Computed values

MgYCuP2 (P3m1) was studied in PET-MAD-S 1.6 (machine-learned potential), where its shear modulus (Hill average) equals 49.11 GPa, its Young's modulus (Hill average) equals 120.9 GPa, its elastic constant C11 equals 163.9 GPa, its elastic constant C12 equals 43.59 GPa, its elastic constant C13 equals 45.26 GPa and its elastic constant C33 equals 97.91 GPa.
Hf2GaAs3 (P-4m2) was studied in SevenNet-0 (machine-learned potential) (remark: without LO-TO splitting), where its highest zone-center phonon frequency equals 187 cm⁻¹.
Within PET-OMat-S (machine-learned potential), InGa5P4As2 (P1) is found to have a shear modulus (Hill average) of 41.17 GPa, a Young's modulus (Hill average) of 102.2 GPa, a Poisson's ratio (Hill average) of 0.242, a Vickers hardness (empirical estimate) of 6.216 GPa, a longitudinal speed of sound in a polycrystal of 5.184 km/s and a transverse speed of sound in a polycrystal of 3.025 km/s.
BaLaZnNbO6 (P1) was studied in SevenNet-0 (machine-learned potential), where its formation energy equals -2.7 eV per atom.
Ga3AlSbAs3 (Pmm2) was studied in GGA-PBEsol, where its formation energy equals -0.3 eV per atom.
Within rVV10, Pb3Sn3Se2Te4 (C2/m) (remark: doubtful: it includes the strain energy of another functional's geometry) is found to have a formation energy of -0.4 eV per atom.
SnGeSi (P3m1) was studied in r²SCAN, where its formation energy equals 0.1 eV per atom.
Within HSE, Ti2HfZn3 (P4/mmm) (remark: doubtful: it includes the strain energy of another functional's geometry) is found to have a formation energy of -0.2 eV per atom.
Within PET-OMat-S (machine-learned potential), ordered Sn0.5Ge0.5Se2 (C2) (-3% uniaxial strain parallel to [100]) (remark: without LO-TO splitting) is found to have a highest zone-center phonon frequency of 270 cm⁻¹.
Ga4AlN2As3 (R3m) (-0.5% equibiaxial strain in (0001)) was studied in optB86b-vdW, where its density of states within about 0.2 eV of the Fermi level equals 0.112 states/eV per atom.
Within rVV10, niobium diselenide (C2/m) is found to have a volume of 23 Å³ per atom. In the lab, NbSe2 (P-6m2) shows a volume of 22.24 Å³/atom (diffraction).
Hf2Pt2GeSn (R3m) was studied in r2SCAN+D3(BJ)-ATM, where its calculated band gap equals 1.1 eV.
La2Zr2O7 (C2/m) was studied in HSE, where its calculated band gap equals 5.6 eV.
Within vdW-DF3-opt1, Zr2ZnC (R-3m) is found to have a density of states within about 0.2 eV of the Fermi level of 0.351 states/eV per atom and a mean Fermi velocity of 4.572 10⁵ m/s.
Within r²SCAN, InGa3N3As (Cm) is found to have a lowest optical phonon at the zone centre (negative if imaginary) of 74.94 cm⁻¹.
Within LDA, titanium diselenide (Fd-3m) is found to have a formation energy of -1.1 eV per atom.